Simulation summary

Be4Si3P2Se3 [P-4m2] / HSE06 with spin-orbit coupling where it matters, at 300 K / m*_DOS,e (HSE06): 0.48 mₑ
orthorhombic BeCdSi2N4 [Pmn21] / hybrid DFT (HSE06) / computed band-gap energy: 4.16 eV
tetragonal Al3Re4 [I4/mmm] / DFT (r2SCAN) / formation energy from the elements: -0.33 eV atom⁻¹
trigonal calcium magnesium nitride (CaMg2N2) [P-3m1] / r2SCAN with the gap of HSE06, with independent particles / film extinction coefficient at 193 nm: 1.35 / thin-film refractive index (n) at λ = 193 nm: 2.31
orthorhombic Ag3LiSi2O6 [Pca21], temperature: 300 / r2SCAN+rVV10 / c-axis lattice thermal conductivity at 300 K from the Boltzmann transport equation with r2SCAN: 0.96 W/mK
Ta7W [Im-3m], spin-orbit: if heavy / Eliashberg theory (on r2SCAN's linear response, with PBEsol's spin-orbit correction) / isotropic Migdal–Eliashberg critical temperature: 6.0 K / T_c (anisotropic Eliashberg, r2SCAN, any SOC correction included): 6.2 K / λ: 0.83 / α²F-weighted log-average phonon energy from r2SCAN, including any correction for SOC: 13.0 meV / Sommerfeld constant from r2SCAN with any spin-orbit coupling correction included: 39.17 mJ/(mol K²) / r2SCAN London penetration depth λ_L in the clean limit, including any SOC correction: 34 nm
chalcopyrite zinc germanium arsenide [I-42d] / DD-RSH-CAM with spin-orbit coupling / computed band-gap energy: 1.08 eV; vs measured: band gap 1.15 eV
rhombohedral ScV2MoC3H [R3m] / DFT (r2SCAN) / elastic shear modulus: 145 GPa / E: 365 GPa
MnCoB2 [Pmc21] / DFT (r2SCAN) / elastic shear modulus: 154.9 GPa / E: 387 GPa
tetragonal ZrSiO [P4/nmm] / DFT (r2SCAN) / magnetic moment per atom: 0.00 μB/atom
half-Heusler InLiSi, gap: G0W0, wavelength: 365, period: 100, width: 30, height: 150 / r2SCAN with the gap of G0W0@r2SCAN, with independent particles / thin-film refractive index (n) at λ = 365 nm: 4.48 / film extinction coefficient at 365 nm: 3.03
orthorhombic Ca2Sr [Immm] / DFT (r2SCAN) / magnetic moment per atom: 0.00 μB/atom
La3GaO6 [Cmc21] / DFT (r2SCAN) / phononic thermal conductivity κ_ph parallel to the crystallographic a axis at 300 K from the BTE at the r2SCAN level: 2.97 W/mK / phonon thermal conductivity along b at 300 K from r²SCAN Boltzmann transport calculations: 2.54 W/mK / c-axis lattice thermal conductivity at 300 K from the Boltzmann transport equation with r2SCAN: 4.19 W/mK / Λ_50 at 300 K (phonon BTE, r2SCAN): 45.7 nm / isotropic average of the lattice thermal conductivity tensor at 300 K without isotopic disorder (phonon Boltzmann equation, r2SCAN meta-GGA): 3.23 W/mK / r2SCAN BTE 4ph share of heat-carrying phonon scattering at T = 300 K: 6.0 %
monoclinic SnPtS4 [P2/m], temperature: 300 / Boltzmann equation in r2SCAN+rVV10 / direction-averaged lattice thermal conductivity κ_L at 300 K from dispersion-corrected r2SCAN: 26.2 W/mK / r2SCAN BTE phonon thermal conductivity κ_ph in the direction of poorest heat conduction at 300 K: 2.06 W/mK / r2SCAN Boltzmann-transport lattice thermal conductivity anisotropy (highest/lowest direction) at 300 K: 19.91 / r2SCAN BTE mode-averaged phonon linewidth normalized by frequency at 300 K: 0.70 % / wave-like tunneling fraction of the lattice thermal conductivity at 300 K from the Boltzmann transport equation with r2SCAN: 0.00 %
cubic Ti3MgN4 [Pm-3m] / DFT (r2SCAN) / difference in %R between polarizations (λ = 555 nm): 0 points
trigonal Cs5TlSc2B4O12 [P-3m1], (01-14) face / DFT (r2SCAN) / surface energy γ: 0.33 J/m2